| formula | symmetry | system | theory | mean atomic volume [Å³ per atom] | experimental value |
|---|---|---|---|---|---|
| Be2Si2Bi3Sb | #5 | - | PBEsol | 26.1 | - |
| CrRh | P4/mmm | - | OFR2 | 12.4 | - |
| Ba4N2HBr | R-3m | -1.5% biaxial strain in the (0001) plane | PBEsol | 25.1 | - |
| MoPtS3Te | #156 | - | r2SCAN+rVV10 | 20.6 | - |
| ordered Ba0.5Sr0.5ScTe3 | #8 | - | r2SCAN | 37.9 | - |
| TiCu3Zn4 | #123 | - | PBEsol | 13.0 | - |
| Y2Co2RhGe | #12 | - | PET-OMat-S (machine-learned potential) | 16.6 | - |
| Ga5N2Sb3 | #160 | - | BEEF-vdW | 22.8 | - |
| Al7AsSb6 | #160 | - | r2SCAN | 28.5 | - |
| RuAl7 | P2/m | - | r2SCAN | 15.2 | - |
| NbOI2 | C2 | - | rVV10 | 27.6 | - |
| BaAuSnGe2 | #107 | - | r2SCAN | 24.8 | - |
| ordered Rb2.5Na0.5CO3F | #6 | - | r2SCAN | 18.1 | - |
| palladium (Pd) | - | (110) in-plane biaxial strain of +1.6% | PBEsol | 14.8 | unstrained Pd (Fm-3m): volume = 14.71 Å³/atom (diffraction) |
| Sc3Pt2Al | #71 | - | MACE-MPA-0 (machine-learned potential) | 19.2 | - |
| hexagonal La2O3 | P-3m1 | -0.75% uniaxial strain along [1-100] | PBEsol | 15.9 | unstrained La2O3 (Ia-3): volume = 18.62 Å³/atom (diffraction) |
| magnesium telluride (MgTe) | #166 | - | vdW-DF | 36.0 | MgTe (P63mc): volume = 33.00 Å³/atom (diffraction) |
| Zr2Pd2LiAg | #38 | - | MACE-MPA-0 (machine-learned potential) | 18.1 | - |
| SrSn2 | I41/amd | - | SevenNet-0 (machine-learned potential) | 33.9 | - |
| CaBiBO4 | C2/m | - | PBEsol | 13.1 | - |
| V3Mo3N4 | #99 | - | PET-OMat-S (machine-learned potential) | 10.5 | - |
| ordered Si0.125Ge0.875 | #146 | - | GFN1-xTB (tight binding) | 22.2 | - |
| WMoIrCo | #47 | - | LDA | 13.5 | - |
| Na2AlF5 | #123 | - | LDA | 12.2 | - |